{"formula": "SrCl2", "sg": "Pnnm", "xc": "PET-OMAD-S (machine-learned potential)", "volume [Å³ per atom]": 32.5, "experiment": "SrCl2 (Fm-3m): volume 28.23 Å³/atom (diffraction)"}
{"formula": "orthorhombic silicon disulfide", "xc": "PBEsol+D3", "volume [Å³ per atom]": 22.8, "experiment": "volume 24.65 Å³/atom (diffraction)"}